DFT results

When ScPb2PSe6 [Fm-3m] (on the lattice of ScPb2PS6) is calculated with DFT-PBE, the DOS within ~0.2 eV of EF is 0.396 states/eV per atom.

When body-centered cubic W is calculated with DFT-PBEsol, the DOS within ~0.2 eV of EF is 0.450 states/eV per atom and the mean carrier speed at the Fermi energy is 8.220 10⁵ m/s.

When Ti4HgPbC2 [P-6m2] (+1% biaxial strain in the (11-20) plane, other dimensions held) is calculated with revPBE, the DOS within ~0.2 eV of EF is 0.404 states/eV per atom.

When ZrNbCSi [R3m] is calculated with DFT-PBEsol, the DOS within ~0.2 eV of EF is 0.665 states/eV per atom and the mean carrier speed at the Fermi energy is 3.654 10⁵ m/s.

When CuPtIr [P3m1] (with the lattice vectors of CoPtCu) is calculated with revPBE, the DOS within ~0.2 eV of EF is 1.161 states/eV per atom and the mean carrier speed at the Fermi energy is 3.796 10⁵ m/s.

When FeMnSr₂O₆ [P4/mmm] is calculated with DFT-PBE, the DOS within ~0.2 eV of EF is 0.208 states/eV per atom, the spin polarisation near the Fermi level is 30.78 % and the highest spin moment of any atom is 2.915 Bohr magnetons.

When CsCl-type RuSi (pressure: 4.5 GPa) is calculated with DFT (LDA), the DOS within ~0.2 eV of EF is 0.124 states/eV per atom.

We ran DFT-r2SCAN on IrTiHf₂Si₄ [Pm] (uniaxial [010] strain of -1.5%) and found that its DOS within ~0.2 eV of EF is 0.390 states/eV per atom, its ΔE vs. the undeformed cell is 1.779 meV atom⁻¹ and its σ (uniaxial, tension positive) is -2.540 GPa.

When Ni₆FeMn [P4/mmm] (ε_biax = -0.5% in the (001) plane) is calculated with SCAN, the DOS within ~0.2 eV of EF is 0.438 states/eV per atom, the spin polarisation near the Fermi level is -33.60 % and the highest spin moment of any atom is 3.607 Bohr magnetons.

When HgPbSe₂ [R3̄m] is calculated with DFT-PBEsol, the DOS within ~0.2 eV of EF is 0.199 states/eV per atom and the mean carrier speed at the Fermi energy is 5.084 10⁵ m/s.

When a free-standing 2D crystal of NbZrSe₂Te₂ is calculated with DFT-PBEsol, the DOS within ~0.2 eV of EF is 0.531 states/eV per atom.

When Nb₂Zr₄N₃ [C2/m] (with the lattice vectors of Ta₄Nb₂N₃) is calculated with DFT-PBE, the DOS within ~0.2 eV of EF is 0.657 states/eV per atom.

When a free-standing 2D crystal of TaSe₂ (with the lattice vectors of MoSe₂) is calculated with DFT-PBE, the DOS within ~0.2 eV of EF is 0.956 states/eV per atom.

We ran r2SCAN+rVV10 on T′-PdLa₂O₄ [I4/mmm] (pressure: 2 GPa) (remark: doubtful) and found that its DOS within ~0.2 eV of EF is 0.262 states/eV per atom.

We ran DFT-r2SCAN on FePd [R3̄m] and found that its DOS within ~0.2 eV of EF is 0.782 states/eV per atom, its mean carrier speed at the Fermi energy is 4.226 10⁵ m/s, its spin polarisation near the Fermi level is -67.39 % and its highest spin moment of any atom is 3.105 Bohr magnetons. In experiments on FePd (CuAu type, P4/mmm), the ordered moment is 2.9 μB (for Fe, ordered state).

When MoAg [P4/mmm] (+1.2% biaxial strain in the (001) plane) is calculated with DFT (LDA), the DOS within ~0.2 eV of EF is 0.671 states/eV per atom, the mean carrier speed at the Fermi energy is 6.042 10⁵ m/s and the mean in-plane stress σ∥ (positive = tensile) is 4.565 GPa.

When Ta₃W₄ [I4mm] (with the lattice vectors of W₄Mo₃) is calculated with DFT-r2SCAN, the DOS within ~0.2 eV of EF is 0.656 states/eV per atom.

When MoWO5 [I4mm] (at 5 GPa) is calculated with rev-vdW-DF2, the DOS within ~0.2 eV of EF is 0.420 states/eV per atom.

When WPbS₂Se₂ [P2/m] is calculated with LDA (VWN) (remark: doubtful), the DOS within ~0.2 eV of EF is 0.336 states/eV per atom.

We ran revPBE on SnZnLa [Ima2] (+1.6% strain along the [010] axis, no transverse cell relaxation) and found that its DOS within ~0.2 eV of EF is 0.557 states/eV per atom.

When NbTi₂HfN₄ [Pmm2] is calculated with DFT (LDA), the DOS within ~0.2 eV of EF is 0.399 states/eV per atom.

We ran DFT (LDA) on Bi2Te3-type In₂Te₃ ((0001) biaxial strain, ε∥ = +2.4%, ε⊥ = 0) and found that its DOS within ~0.2 eV of EF is 0.306 states/eV per atom.

We ran r2SCAN+D3(BJ) on Ge₃C [P4̄m2] and found that its DOS within ~0.2 eV of EF is 0.058 states/eV per atom.

When tetrataenite (NiFe) (ε_biax = -1% in the (001) plane) is calculated with PW91, the DOS within ~0.2 eV of EF is 0.618 states/eV per atom, the mean carrier speed at the Fermi energy is 4.685 10⁵ m/s, the spin polarisation near the Fermi level is -23.62 % and the highest spin moment of any atom is 2.528 Bohr magnetons. When unstrained NiFe (alloy, Fm-3m) is measured, the ordered moment is 2.6 μB (for Fe, neutron diffuse scattering).

When Al₆AuCo [P6̄m2] is calculated with DFT-r2SCAN, the DOS within ~0.2 eV of EF is 0.512 states/eV per atom.

When NiCoGe₂ [Pmn2₁] is calculated with WC, the DOS within ~0.2 eV of EF is 0.401 states/eV per atom.

When NiAs-type TiS (ε_biax = +2.25% in the (0001) plane) is calculated with DFT-r2SCAN, the DOS within ~0.2 eV of EF is 0.778 states/eV per atom, the mean carrier speed at the Fermi energy is 2.802 10⁵ m/s, the ΔE vs. the undeformed cell is 10.26 meV atom⁻¹ and the mean in-plane stress σ∥ (positive = tensile) is 4.375 GPa.

We ran DFT-PBE on body-centered cubic Nb (pressure: 8 GPa) and found that its DOS within ~0.2 eV of EF is 1.479 states/eV per atom and its mean carrier speed at the Fermi energy is 5.740 10⁵ m/s.

When ordered W₀.₂₅Mo₀.₇₅N [C2/m] (ε_biax = -2.4% in the (100) plane) is calculated with DFT-PBEsol, the DOS within ~0.2 eV of EF is 0.468 states/eV per atom, the ΔE vs. the undeformed cell is 27.33 meV atom⁻¹ and the mean in-plane stress σ∥ (positive = tensile) is -18.74 GPa.

We ran DFT-r2SCAN on NiPtCoFe [Pmm2] and found that its DOS within ~0.2 eV of EF is 0.819 states/eV per atom, its mean carrier speed at the Fermi energy is 3.198 10⁵ m/s, its spin polarisation near the Fermi level is -63.95 % and its highest spin moment of any atom is 3.030 Bohr magnetons.

When FePSe₃ [R3̄] (ε_biax = -1.2% in the (0001) plane) is calculated with vdW-DF-cx (remark: doubtful), the DOS within ~0.2 eV of EF is 0.584 states/eV per atom.

We ran DFT-r2SCAN on HgNiLaSi [Cmmm] (with the lattice vectors of LaNiZnSi) and found that its DOS within ~0.2 eV of EF is 0.584 states/eV per atom.